ThHg2 (P63/mmc): calculated and measured properties

### Lattice constant c
| source | value | notes |
|---|---|---|
| experiment | 7.438 Å | CaIn2 type |
| experiment | 7.49 Å | diffraction |
| DFT-r2SCAN | 7.599 Å | calculated |

### Volume
| source | value | notes |
|---|---|---|
| experiment | 25.12 Å³/atom | diffraction |
| experiment | 24.96 Å³/atom | diffraction |
| DFT-PBEsol | 24.9 Å³/atom | calculated |
| DFT-r2SCAN | 25.86 Å³/atom | calculated |
| optB86b-vdW | 25.47 Å³/atom | calculated |
| PET-OMat-S (machine-learned potential) | 26.16 Å³/atom | calculated |

### Lattice constant a
| source | value | notes |
|---|---|---|
| experiment | 4.82 Å | diffraction |
| DFT-r2SCAN | 4.857 Å | calculated |